Simulation summary

Compound & Space group & System & experimental value & Method & Remark & Result \\
\hline
monoclinic RuRh₃Co₂ & C2/m, no. 12 & (001)-plane biaxial strain: +2.4% & - & PBE & - & magnetic moment 0.56 μB/atom \\
M'-YTaO4 & P2/c & +2.4% biaxial strain in the (001) plane & unstrained YTaO4 (P2/c): volume 12.21 Å³/atom (diffraction) & PET-MAD-S 1.6 (machine-learned potential) & - & volume 12.6 Å³/atom \\
monoclinic ordered PbSe₀.₅Te₀.₅ & C2/m, no. 12 & ordered R3̄m structure & - & PBE & doubtful: it includes the strain energy of another functional's geometry & energy relative to the C2/m order -10.51 meV/atom \\
orthorhombic Hf₂Ti₃SiCN₃ & Imm2, no. 44 & 6 GPa & - & PBEsol & - & density of states within about 0.2 eV of the Fermi level 0.396 states/eV per atom \\
monoclinic Y₂ScInN₄ & Cm, no. 8 & (001)-plane biaxial strain: -1% & - & r2SCAN & - & volume 13.2 Å³/atom \\
monoclinic VTi₃Si₄ & Pm, no. 6 & - & - & PET-MAD-S 1.6 (machine-learned potential) & - & formation energy -0.71 eV/atom \\
beta-zinc metaphosphate & - & uniaxially strained by -0.5% along [010] & unstrained ZnP2O6 (Cc): volume 13.17 Å³/atom (293 K, diffraction) & PET-OMat-S (machine-learned potential) & - & volume 14.1 Å³/atom \\
orthorhombic GaAl₂BN₄ & Ama2, no. 40 & - & - & PET-OMat-S (machine-learned potential) & - & volume 9.6 Å³/atom \\